When RuAl2 (Fddd) is measured, the thermal conductivity is 13 W/(m K) (polycrystal, 89% dense, 295 K, total conductivity of a poor electrical conductor). When RuAl₂ [No. 139] (at 300 K) is calculated with r²SCAN, the κ_lat (a axis) is 23 W/(m K), the κph ∥ b is 23 W/(m K) and the lattice thermal conductivity along [001] is 23 W/(m K).
We ran r2SCAN with spin–orbit coupling on electrons as charge carriers in SbO(AsO₄) [No. 15] and found that its S (300 K, doping 1e+18 cm⁻³) is -388 μV/K, its S (300 K, doping 1e+19 cm⁻³) is -198 μV/K and its S (300 K, doping 1e+20 cm⁻³) is -62 μV/K.
When ordered Mg₀.₇₅Hg₀.₂₅Te [No. 215] is calculated with r2SCAN and r2SCAN+rVV10 (remark: signs depend on the cell's orientation), the electronic term of the EO tensor element r41 is -3.66 pm/V.
We ran r²SCAN on lithium ditungstate [No. 2] and found that its O rms displacement from equilibrium along a, ⟨u_a²⟩^(1/2), at 298 K is 0.100 angstrom, its root-mean-square displacement of oxygen atoms along b at 298 K is 0.099 angstrom and its root mean square atomic displacement (O, ∥ c, 298 K) is 0.111 angstrom.